Simulation summary

Q: What does PBEsol give for GaAlPN (#119)?
A: The volume is 12.9 Å³ per atom.

Task: estimate the r2SCAN result for Ca4AsSbO (#107) (+0.8% (100) biaxial strain).
Answer: volume 24.6 Å³ per atom

Task: estimate the OFR2 result for TiCoIrAl (Pmmm).
Answer: volume 13.3 Å³ per atom

Task: estimate the r2SCAN+D3(BJ)-ATM result for LaSe2 (Immm).
Answer: volume 29.3 Å³ per atom

Q: What does PBEsol give for AlCu2Pt (#216)?
A: The volume is 13.0 Å³ per atom.

Q: What does SevenNet-0 (machine-learned potential) give for BSi2As (#122)?
A: The volume is 17.1 Å³ per atom.

Q: What does r2SCAN give for HgZn3Ca4As4 (#1)?
A: The volume is 23.5 Å³ per atom.

Q: What does r2SCAN+D3(BJ)-ATM give for Na2HgSiS3Te (Cm)?
A: The volume is 24.9 Å³ per atom.

Task: estimate the PBEsol result for Co4CuFeSc2C2 (#139).
Answer: volume 10.9 Å³ per atom

Q: What does PET-MAD-S 1.6 (machine-learned potential) give for Zn2NbTi (#123)?
A: The volume is 15.4 Å³ per atom.

Task: estimate the r2SCAN+rVV10 result for MgB2O4 (C2/c).
Answer: volume 7.8 Å³ per atom

Q: What does AM05 give for Ca2Zn2Sb2O (P63/mmc)?
A: The volume is 22.1 Å³ per atom.

Task: estimate the HSE06 result for Si5CGe4 (#119).
Answer: volume 18.7 Å³ per atom

Task: estimate the vdW-DF3-opt2 result for In3GaAlAs5 (R3m).
Answer: volume 26.6 Å³ per atom

Task: estimate the r2SCAN result for TaFePtPd (I-4m2).
Answer: volume 14.8 Å³ per atom

Q: What does WC give for CaO2 (calcium peroxide) (#15)?
A: The volume is 12.2 Å³ per atom.

Q: What does r2SCAN-L give for Ta2VMo3 (P4/mmm)?
A: The volume is 16.1 Å³ per atom.

Task: estimate the r2SCAN result for Ga2AgAsSe2 (#119).
Answer: volume 24.2 Å³ per atom

Q: What does PET-MAD-S 1.6 (machine-learned potential) give for InHgPTe (#160)?
A: The volume is 29.9 Å³ per atom.

Task: estimate the PBEsol result for TiWNbC3 (#156).
Answer: volume 13.1 Å³ per atom

Q: What does r2SCAN give for Sn7S2SeTe4 (#160)?
A: The volume is 29.7 Å³ per atom.

Task: estimate the vdW-DF2 result for SnCdAg2STe3 (#8) (-3% strain applied along the [010] axis).
Answer: volume 35.0 Å³ per atom

Task: estimate the PBEsol result for SrNb2Se6 (C2/m).
Answer: volume 28.4 Å³ per atom

Task: estimate the PET-OMAD-S (machine-learned potential) result for Si4C3Ge (#215) (+1% (001) biaxial strain).
Answer: volume 12.8 Å³ per atom

Task: estimate the PBEsol result for AgNi4La (#216) (remark: doubtful).
Answer: volume 14.4 Å³ per atom

Q: What does vdW-DF2 give for Ag4Sn2S2Te3Se (P1)?
A: The volume is 33.2 Å³ per atom.

Q: What does SevenNet-l3i5 (machine-learned potential) give for Al2GaIn2As5 (#119)?
A: The volume is 26.0 Å³ per atom.

Task: estimate the r2SCAN result for Al2In2N3As (#160).
Answer: volume 15.8 Å³ per atom

Q: What does GFN1-xTB (tight binding) give for AgCu3Cl4 (#121) (+1.6% (001) biaxial strain)?
A: The volume is 22.3 Å³ per atom.

Q: What does PBEsol give for Al2GaPSb2 (#156) (+3.6% (0001) biaxial strain)?
A: The volume is 27.6 Å³ per atom.

In the lab, unstrained HgNa2O2 (I4/mmm) shows a volume of 15.49 Å³/atom (diffraction).
Task: estimate the PET-OMAD-S+D3(BJ) (machine-learned potential) result for HgNa2O2 (#139) (-0.5% strain applied along the [100] axis).
Answer: volume 14.6 Å³ per atom

When ZrTe (P-6m2) is measured, the volume is 23.68 Å³/atom (diffraction).
Q: What does optB88-vdW give for ZrTe (zirconium monotelluride) (#129)?
A: The volume is 26.4 Å³ per atom.